Calculated properties

[PET-OMat-S (machine-learned potential)] orthorhombic Au1 Ni2 Sn2 in Pmma, no. 51 (remark: without LO-TO splitting): maximum zone-center phonon frequency (no LO-TO splitting) = 221 cm⁻¹
[MACE-MPA-0 (machine-learned potential)] tetragonal Pd4 Rh1 Zn5 in P4/mmm, no. 123: formation energy = -0.54 eV per atom
[r²SCAN] HfCo2NiSi5 in P3m1: DOS within ~0.2 eV of E_F = 0.353 states/eV per atom
[PBEsol] orthorhombic Al2 In1 Sb3 in Imm2, no. 44: average volume per atom = 31.0 Å^3/atom
[PBE0@PBE] GeBi2Sb2Se7 in P3m1: theoretical E_g^dir = 1.012 eV
[EAM (force field)] tetragonal Ag1 Au1 Pt6 in P4/mmm, no. 123, (001) plane strained biaxially by +3%: average volume per atom = 15.5 Å^3/atom
[PBEsol] tetragonal Fe2 Si2 U1 in I4/mmm, no. 139, +2.25% equibiaxial strain in (001), other strain components zero: theoretical band gap = 0.00 eV; vs expt.: unstrained Fe2 Si2 U1 (ThCr2Si2 type, I4/mmm): band gap 0 eV (a metal, no gap)
[PBEsol] trigonal Au2 In1 Ni1 Pd1 in P3m1, no. 156: formation energy = -0.05 eV per atom
[r²SCAN] Mg2CuAlSe4 in I-4, at 6 GPa (remark: doubtful): directionally averaged hole effective mass (harmonic mean) = 0.747 m_0
[PBEsol] antiperovskite FeCo3N: lattice parameter a = 3.685 angstrom, density ρ = 8.184 g/cc, nearest-neighbor distance averaged over all atoms = 1.995 angstrom, shortest bond length from N to its first coordination sphere = 1.843 angstrom, longest N bond length in the first coordination shell = 1.843 angstrom
[PET-OMat-S (machine-learned potential)] orthorhombic Al2 Pu1 in Cmmm, no. 65 (remark: doubtful: it relaxed to a cell whose proportions differ from the given one's by over 8%): average volume per atom = 20.4 Å^3/atom
[PBEsol] trigonal Fe2 O1 in P-3m1, no. 164: DOS within ~0.2 eV of E_F = 0.842 states/eV per atom, Fermi velocity averaged over the Fermi surface = 2.647 10⁵ m/s, electron spin polarization in an energy window around E_F = -77.71 %, maximum local spin moment = 3.068 Bohr magnetons
[HSE06] rhombohedral Cu1 F6 In1 Li2 in R3, no. 146: formation energy = -2.49 eV per atom
[HSE06] orthorhombic Ge1 S1 in Imm2, no. 44: theoretical E_g^dir = 1.703 eV; vs expt.: Ge1 S1 (Pnma): smallest direct gap 1.59 eV (single crystal, 295 K, photoreflectance)
[MS0] In3Al3P4As2 in P3m1, +3% biaxial strain in the (0001) plane, other dimensions held: directionally averaged hole effective mass (harmonic mean) = 0.257 m_0, strain energy E_s = 22.48 meV per atom, avg. in-plane stress (+ = tension) = 4.808 GPa
[r2SCAN+D3(BJ)] Ga2As2Se3Te3 in P2/m, on the lattice of Ga2Sb2Se3Te3: θ_D from the mean sound velocity = 157.1 K
[HSE06] Ba4Ni in Pm-3m: formation energy = 0.03 eV per atom
[AM05+U] tetragonal Am1 Cl1 O1 in P4/nmm, no. 129, +2.25% strain along the [110] axis, no transverse cell relaxation: theoretical band gap = 1.69 eV
[rVV10] orthorhombic C2H2N2S in Pnma, no. 62, under 2 GPa pressure (remark: without LO-TO splitting): maximum zone-center phonon frequency (no LO-TO splitting) = 3355 cm⁻¹
[r²SCAN] tetragonal Ge1 O4 W1 in P4/mmm, no. 123, under 3 GPa pressure: average volume per atom = 9.5 Å^3/atom
[PBEsol] monoclinic Mg1 Pb1 S3 Se1 Sn2 in Cm, no. 8, lattice fixed to that of PbCdSn2SeS3: nearest-neighbor distance averaged over all atoms = 2.718 angstrom, ⟨d⟩ from the Mg site to its 6 NNs = 2.714 angstrom
[r²SCAN] hexagonal Pb1 Te1 in P6_3/mmc, no. 194: onset of the high-absorption region (α ≥ 10/μm) = 1.762 eV, optical reflectance for 589 nm light = 58.79 %, optical constant n at 589 nm = 6.304, k (589 nm) = 2.801, optical constant n at 193 nm = 0.587, k (193 nm) = 1.997; vs expt.: Pb1 Te1 (Fm-3m): refractive index 5.5 (at 10600 nm, 298 K)
[MN15] trigonal As1 Ga6 N2 P3 in P3m1, no. 156, [1-100]–[0001] shear strain: +1.5%: theoretical band gap = 1.32 eV
[PET-MAD-S 1.6 (machine-learned potential)] rhombohedral As2 Bi3 Ga7 Sb2 in R3m, no. 160: single-crystal elastic constant C44 = 27.40 GPa, isotropic Poisson ratio (VRH) = 0.250, longitudinal wave speed c_L in a polycrystal = 3.752 km/s, v_t (polycrystal) = 2.167 km/s, θ_D from the mean sound velocity = 234.5 K
[N12-SX] monoclinic Co2 O7 P2 in C2/m, no. 12, ↑↑↓: theoretical band gap = 4.02 eV
[rigid-ion Morse (force field)] tetragonal O10 Si3 Sr4 in I4/mmm, no. 139: bulk modulus B = 172 GPa
[HSE06] rhombohedral Mo1 Nb4 in R-3m, no. 166: average volume per atom = 17.3 Å^3/atom
[rev-vdW-DF2] monoclinic S6 Sn1 V2 in C2/m, no. 12, spin polarisation off: average volume per atom = 19.2 Å^3/atom
[HISS] monoclinic C4H7I2NS2 in Cc, no. 9 (remark: doubtful): conduction-band effective mass = 9.24 m_0
[r²SCAN] monoclinic ordered NaPt2Se0.5S2.5 in Cm, no. 8: formation energy = -0.73 eV per atom
[vdW-DF-cx] tetragonal Pt5 Ru1 Zn4 in P4/mmm, no. 123: DOS within ~0.2 eV of E_F = 0.541 states/eV per atom
[PET-OMAD-S (machine-learned potential)] tetragonal Mo5 Ta3 in P4/mmm, no. 123 (remark: without LO-TO splitting): maximum zone-center phonon frequency (no LO-TO splitting) = 265 cm⁻¹